DFT results

BaSrHf2O6 (P4/mmm) was studied in mBJ, where its calculated smallest direct gap equals 5.508 eV.
Within r2SCAN+D3(BJ), AsHgIZn (P3m1) (with the lattice vectors of CdZnAsI) (remark: doubtful: the gap is so narrow that the bands may be crossed or inverted) is found to have a calculated smallest direct gap of 0.137 eV.
Bi2KLiO6 (R3) (with the lattice vectors of KLiNb2O6) was studied in DFT-PBE, where its calculated smallest direct gap equals 0.394 eV.
An atomically thin sheet of GaInSe2 was studied in DFT-PBE, where its calculated smallest direct gap equals 1.649 eV.
cubic Cl3CsPb (Pm-3m) was studied in DFT-PBE, where its calculated smallest direct gap equals 2.140 eV.
HfO2 (Pca21) was studied in DFT-r2SCAN, where its calculated smallest direct gap equals 5.165 eV. As measured, HfO2 (monoclinic, P21/c) has a smallest direct gap of 5.61 eV (powder, 300 K, diffuse reflectance).
Within DFT-PBEsol, AlAuO6Zr2 (Pmm2) is found to have a calculated smallest direct gap of 1.422 eV.
O8SiZr3 (P-43m) (with the lattice vectors of Zr3TiO8) was studied in PBEsol+U, where its calculated smallest direct gap equals 3.852 eV.
Within mBJ, Hf2KO6Sc (Pmm2) is found to have a calculated smallest direct gap of 4.821 eV.
O3SiZn (R32) was studied in revPBE, where its calculated smallest direct gap equals 3.482 eV.
Within DFT-r2SCAN, HfZr3S8 (P-43m) is found to have a calculated smallest direct gap of 1.277 eV.
rutile-type O2Zr (P4_2/mnm) was studied in DFT-PBE, where its calculated smallest direct gap equals 3.673 eV. When O2Zr (monoclinic, P21/c) is measured, the smallest direct gap is 5.3 eV (electron energy loss spectroscopy).
CuPt-ordered AlAs2Ga (under an applied pressure of 1.5 GPa) was studied in DFT (LDA), where its calculated smallest direct gap equals 0.985 eV.
An atomically thin sheet of I2Pb was studied in DFT-PBEsol, where its calculated smallest direct gap equals 2.816 eV.
Within HSE06@PBE, Li2NbO6Ta (I4mm) (+1.5% biaxial strain parallel to (001), zero out-of-plane strain) is found to have a calculated smallest direct gap of 3.848 eV.
Al3As2P3SbTl3 (P31m) was studied in B3LYP, where its calculated smallest direct gap equals 1.032 eV.
Within PBE0@PBE, Al5N6Y (P-3m1) (under an applied pressure of 8 GPa) is found to have a calculated smallest direct gap of 3.125 eV.
Within PBE0, As4In5P (I-4m2) is found to have a calculated smallest direct gap of 0.830 eV.
Within DFT-HSE06, zinc-blende InP (+1% [111] uniaxial strain) is found to have a calculated smallest direct gap of 1.220 eV. Experimentally, unstrained InP (zincblende, F-43m) has a band gap of 1.34 eV (300 K).
OTe2Y2 (P-6m2) (+2% [0001] uniaxial strain, lateral dimensions fixed) was studied in DFT-HSE06, where its calculated smallest direct gap equals 1.384 eV.
NiAs-type BaO (P63/mmc) was studied in B3PW91, where its calculated smallest direct gap equals 4.010 eV. As measured, BaO (NaCl type, Fm-3m) has a smallest direct gap of 3.98 eV (single crystal, 2 K, direct gap at X point).
Within DFT-HSE06, GaK3Se3 (P2_1/c) is found to have a calculated smallest direct gap of 3.139 eV.
zinc-blende CdTe (-1.2% [111] uniaxial strain) was studied in DFT-r2SCAN, where its calculated smallest direct gap equals 1.118 eV. As measured, unstrained CdTe (zinc blende, F-43m) has a band gap of 1.5 eV.
As2Ga3P (Imm2) was studied in r2SCAN0, where its calculated smallest direct gap equals 2.754 eV.
Within PBE0@PBE, MgO2Zn (P3m1) (biaxially strained by -3% in the (10-10) plane) is found to have a calculated smallest direct gap of 5.105 eV. When MgO2Zn (alloy, P63mc) is measured, the band gap is 4.5 eV (film).
CdO2Sn (P4mm) was studied in HSE06@PBE, where its calculated smallest direct gap equals 1.450 eV.
niningerite (MgS) (biaxially strained by +1% in the (001) plane) was studied in GW (G₀W₀@PBEsol), where its calculated smallest direct gap equals 5.042 eV.
Within GW (G₀W₀@PBE), half-Heusler FeSbTa is found to have a calculated smallest direct gap of 0.973 eV.
beta-InSe was studied in PBE+D4, where its calculated smallest direct gap equals 0.340 eV. When it is measured, the band gap is 1.27 eV (300 K, optical absorption).
An atomically thin sheet of Bi2SSb2Te5 was studied in HSE06@PBE, where its calculated smallest direct gap equals 1.403 eV.
SSe3W2 (P3m1) was studied in GW (G₀W₀@PBE), where its calculated smallest direct gap equals 1.751 eV.
ZrSiC2 (P63mc) was studied in HSE06@PBE, where its calculated smallest direct gap equals 1.658 eV.